DFT results

The (001) surface of perovskite SrIrO3 (Pnma) (8.3 Å film) was studied in r2SCAN, where its surface energy equals 1.36 J/m2.
Within r2SCAN, the (11-20) surface of HgZn3S3Se (R3m) (5.9 Å thick film) is found to have a surface energy of 0.42 J/m2.
A neutral N-site vacancy (site 1 of 4) in Hf5ZrN4O6 (Cm) (periodic cell with 32 atoms) was studied in r2SCAN, where its mean outward shift of the defect site's first shell of neighbours equals 0.020 Å and its largest shift of a host atom equals 0.165 Å.
NaCl-type plutonium monoantimonide was studied in optPBE-vdW, where its density of states within about 0.2 eV of the Fermi level equals 3.533 states/eV per atom, its mean Fermi velocity equals 0.745 10⁵ m/s, its spin polarisation near the Fermi level equals 97.44 % and its largest spin moment on one atom equals 5.057 μB. In the lab, PuSb (Fm-3m) shows an ordered moment of 0.75 μB (single crystal, for Pu, neutron diffraction).
Within HSE06, the (010) surface of PbCdSnTe3 (Imm2) (6.3 Å thick film) is found to have a calculated band gap of 0.68 eV.
Within PBEsol, the (11-20) surface of YbCuSb (P63mc) (6.7 Å film) is found to have a work function of 3.76 eV.
The (001) surface of ScAlN2 (P4/nmm) (8.4 Å thick film) was studied in optB88-vdW, where its calculated band gap equals 0.86 eV.
Within rVV10, a neutral Ga-site vacancy (next to 1 In and 3 Se) in InGa2TeSe2 (P3m1) (vs. pure elements, 48 atoms/cell) is found to have a formation energy of 2.07 eV.
CsAcTe2 (R-3m) was studied in HSE06, where its formation energy equals -1.73 eV/atom.
The (010) surface of cotunnite hafnium oxide (Pnma) (9.9 Å thick film) was studied in HISS+SOC, where its calculated band gap equals 6.22 eV. Measurements on bulk HfO2 (phase not stated) find a band gap of 5.8 eV.
Within PET-OMat-S (machine-learned potential), the (010) surface of Co2Hf3Ge4 (C2/m) (4.0 Å thick film) is found to have a surface energy of 1.39 J/m2.
The (100) surface of FeAsO4 (Pmn21) (11.6 Å film) was studied in r2SCAN (remark: not the ground state), where its electron affinity equals 6.56 eV.
A neutral Ar interstitial defect in ZnSn4 (C2/c) (periodic cell with 30 atoms) was studied in optPBE-vdW (remark: doubtful: the cells may differ in a second way, such as a distortion that only some of them made, so their differences needn't come from the stated change), where its density of states within about 0.4 eV of the Fermi level equals 0.454 states/eV per atom.
Ga5N2P2Sb (R3m) was studied in PET-MAD-S 1.6 (machine-learned potential), where its bulk modulus equals 89 GPa.
Within r2SCAN, the (001) surface of Ti4GaS8 (F-43m) (4.9 Å film) is found to have a mean distance to the nearest neighbour of 2.324 Å, a distance between the film's outermost nuclei of 2.756 Å and a shortest distance between two atoms of 2.318 Å.
Within vdW-DF3-opt2, the (110) surface of Ti2CrRh (P4/mmm) (4.2 Å thick film) is found to have a calculated band gap of 0.00 eV.
Within PBEsol, Y2ScAu (Imm2) is found to have a volume of 24.8 Å³/atom.
BaScCuTe3 (Cmcm) was studied in r2SCAN, where its lattice constant a equals 4.346 Å, its lattice constant b equals 14.80 Å, its lattice constant c equals 11.06 Å, its density equals 5.869 g/cm³, its mean distance to the nearest neighbour equals 2.818 Å and its mean distance from Te to its nearest neighbour equals 2.623 Å.
Within PET-OMAD-S (machine-learned potential), a neutral N-site vacancy (next to 2 Mo, 1 Ti and 3 Zr) in Zr3TiMo2N6 (P-1) (vs. pure elements, 36 atoms/cell) is found to have a formation energy of 2.95 eV.
Within LDA, a substitutional Pt impurity at the Ir site in K2NaIrH6 (Fm-3m) (1-in-4 replacement) is found to have a calculated widest gap near the Fermi level of 1.841 eV and a calculated gap between filled and empty levels of 0.000 eV.
A substitutional Cd impurity at the Zn site in chalcopyrite zinc silicon arsenide (I-42d) (1-in-8 replacement) was studied in HSE06 (remark: doubtful: it includes the strain energy of another functional's geometry), where its substitution energy equals 0.49 eV.
Within r²SCAN+D3(BJ)-ATM, the (110) surface of SrCu3Ge2 (C2/m) (11.6 Å thick film) is found to have a work function of 3.40 eV.
A substitutional Cu impurity at the Pt site (next to 8 Pt and 4 V) in TiVPt6 (P4/mmm) (1-in-24 replacement) was studied in r²SCAN+rVV10 (remark: doubtful: it includes the strain energy of another functional's geometry), where its substitution energy equals 0.61 eV.
Within r2SCAN, MnNi4Si6 (I-42m) is found to have a magnetic moment of 0.36 μB/atom.
Ir2Rh3NiPt (P-1) was studied in HSE06, where its formation energy equals 0.04 eV/atom.
Y4Ag4Se3STe4 (Cm) was studied in r2SCAN, where its volume equals 26.9 Å³/atom.
Within PBEsol, MoRu3 (Cmcm) is found to have a volume of 13.8 Å³/atom.
A neutral Nb vacancy (14-fold site) in Nb3Mo2 (I4/mmm) (25-atom cell) was studied in r2SCAN (remark: doubtful: the result may have an error that comes from the set-up or the analysis), where its mean outward shift of the defect site's first shell of neighbours equals -0.022 Å.
A neutral Se-on-Mo antisite (next to 2 S, 2 Se and 2 Te) in Mo4SSe3Te4 (P1) (24-atom cell) was studied in rVV10 (remark: doubtful: it relaxed to a cell whose proportions differ from the given one's by over 8%), where its calculated widest gap near the Fermi level equals 0.201 eV and its calculated gap between filled and empty levels equals 0.040 eV.
NaSr4Ta3O12 (Im-3m) was studied in PBEsol, where its volume equals 13.3 Å³/atom.
Within BEEF-vdW, the (10-10) surface of Sr2MgNiIn6 (P-3m1) (6.0 Å thick film) (remark: doubtful: it includes the strain energy of another functional's geometry) is found to have a surface energy of 0.57 J/m2.
B20 CrGe (P213) was studied in r2SCAN, where its magnetic moment equals 0.85 μB/atom.